Simulation summary

Fe<sub>2</sub>Pt(001) surface (I4<sub>1</sub>/amd) (5.6 Å thick) was studied in r²SCAN, where its magnetization M equals 2.30 Bohr magnetons per atom.
Within BEEF-vdW, the (101) surface of V4FeGe3 (I4/mcm) (8.5 Å film) is found to have a magnetization M of 0.28 Bohr magnetons per atom.
Within BEEF-vdW, a (11-20)-oriented film of PtFeO<sub>2</sub> (ca. 8 Å thick, in the ordered crystal's own setting, outermost Fe sites occupied by Ni) is found to have a magnetization M of 0.24 Bohr magnetons per atom.
Within PBEsol, L12 Ni3Fe (Pm-3m) is found to have a magnetization M of 1.18 Bohr magnetons per atom. Measurements on Ni3Fe (Pm-3m) find a saturation moment per atom of 1.183 μB (magnetic induction).
Within HSE06, a nanosheet of MnCo<sub>2</sub>Se<sub>6</sub> (C2/m) (number of layers: 1) is found to have a magnetization M of 0.30 Bohr magnetons per atom.
LiTl<sub>2</sub>TiCl<sub>6</sub>(10-10) surface (R-3) (4.0 Å thick) was studied in r²SCAN, where its magnetization M equals 0.10 Bohr magnetons per atom.
U<sub>3</sub>PdPt<sub>2</sub>In<sub>3</sub> (P-6) was studied in HSE06, where its magnetization M equals 0.80 Bohr magnetons per atom.
Within r²SCAN, a (100)-oriented film of Ta<sub>3</sub>W<sub>2</sub>Mo (ca. 8 Å thick, in the ordered crystal's own setting, outermost W sites occupied by Co) is found to have a magnetization M of 0.10 Bohr magnetons per atom.
A (10-10)-oriented film of Co<sub>3</sub>AuSn<sub>2</sub> (ca. 11 Å thick, in the ordered crystal's own setting, outermost Sn sites occupied by Bi) was studied in mBEEF, where its magnetization M equals 0.71 Bohr magnetons per atom.
Within PBEsol, WMn<sub>2</sub>Ga(110) surface (P4/mmm) (4.2 Å thick) is found to have a magnetization M of 0.77 Bohr magnetons per atom.
Within PBEsol, dhcp iron monohydride(11-20) surface (P6<sub>3</sub>/mmc) (3.9 Å thick) is found to have a magnetization M of 1.13 Bohr magnetons per atom.
The (001) surface of ZrCoGe (P4/nmm) (6.4 Å film) was studied in LDA, where its magnetization M equals 0.04 Bohr magnetons per atom.